Task: estimate the DFT (PBEsol) result for Ba2BiTaO6 [R-3, #148] (-1.6% biaxial strain in the (0001) plane).
Answer: calculated smallest direct gap 2.495 eV
When Ba2BiTaO6 (R-3) is measured, the band gap is 3.2 eV (film, 40 nm, optical absorption).

Q: What does PET-OMat-S (machine-learned potential) give for ScInS2Te [Imm2, #44] (remark: without LO-TO splitting)?
A: The highest zone-center phonon frequency is 354 cm-1.

Task: estimate the vdW-DF-C09 result for Ta2ReRu [Fm-3m, #225].
Answer: lowest optical phonon at the zone centre (negative if imaginary) 159.2 cm⁻¹

Task: estimate the DFT-LDA result for Ba2LaNbO6 [P4/mmm] (at 7.5 GPa).
Answer: density of states within about 0.2 eV of the Fermi level 0.183 states/eV per atom

Q: What does PBE+D3(BJ) give for WVS4 [P-6m2, #187] (-1% biaxial strain in the (0001) plane)?
A: The net magnetic moment is 0.12 μB/atom.

Task: estimate the r2SCAN meta-GGA result for Hf2ZrVO8 [Cmmm] (-2.4% biaxial strain in the (001) plane).
Answer: longest distance from Zr to its first shell of neighbours 2.113 Å and strain normal to the (001) plane 1.880 %

Task: estimate the DFT-LDA result for NbWB2 [Amm2].
Answer: density of states within about 0.2 eV of the Fermi level 0.364 states/eV per atom and mean Fermi velocity 6.014 10⁵ m/s

Q: What does r2SCAN meta-GGA give for BC8 Sn?
A: The density is 6.120 g/cm³, the mean distance to the nearest neighbour is 2.836 Å, the lattice constant a is 8.018 Å and the shortest distance from Sn to another atom is 2.836 Å.
Experimentally, Sn (white tin (β, body-centred tetragonal), I41/amd) has a density of 7.3 g/cm³.